DFT results

## tetragonal Mg3Cu2As2Te (P4/mmm, tetragonal), neutral copper self-interstitial, periodic cell with 32 atoms
DFT (PBEsol) results
max. displacement of host atoms: 0.704 Å

## rhombohedral AlNbN2 (R-3m, rhombohedral), (11-20) face, 5.8 Å thin film
DFT (PBEsol) results
surface energy γ: 3.01 J m⁻²

## monoclinic Ca2Mn3O8 (C2/m, monoclinic)
r2SCAN meta-GGA results
cell volume per atom: 11.5 Å³/atom
experiment: volume = 11.53 Å³/atom (diffraction)

## tetragonal ordered Sc0.5Al0.5N (P4/mmm, tetragonal), (110) face, 8.7 Å thin film
PET-MAD-S 1.6 (machine-learned potential) results
surface energy γ: 1.23 J m⁻²

## orthorhombic TaNbWP3 (Amm2, orthorhombic)
r2SCAN meta-GGA results
D_calc: 9.916 g cm⁻³
average nearest-neighbor distance ⟨dNN⟩: 2.491 Å
unit cell dimension a: 6.530 Å
unit cell dimension b: 3.292 Å
c-axis length: 17.16 Å
mean W–neighbor distance (6 nearest neighbors): 2.477 Å

## orthorhombic ordered MoSe0.5Te1.5 (Pmn2_1, orthorhombic)
rev-vdW-DF2 results
me*: 0.54 m_e

## orthorhombic ordered Sb2Se1.5Te1.5 (Pmn2_1, orthorhombic), nanosheet, 1-layer
HSE06@PBE results
calculated minimum direct energy gap: 0.784 eV

## tetragonal SnSi2 (I-4m2, tetragonal)
HSE06@PBE results
calculated energy band gap: 0.77 eV